First-principles data

Crystal; Space group; Case; Functional; Largest local magnetic moment (spin contribution) [μ_B]; observed
NbCr2Se5S; Cm; -; DFT-HSE06; 3.032; -
Tm2O2S; P-3m1, #164; -; DFT-r2SCAN; 1.893; -
C2H8MnN2O4Te2; P21/c, #14; pressure: 8 GPa; revM11; 4.593; -
Cu2MnGeS4; I-42m, #121; +2% biaxial (001) strain at constant perpendicular cell length; DFT-HSE06; 4.477; unstrained Cu2MnGeS4 (Pmn21): ordered moment 4.3 μB (for Mn, neutron diffraction)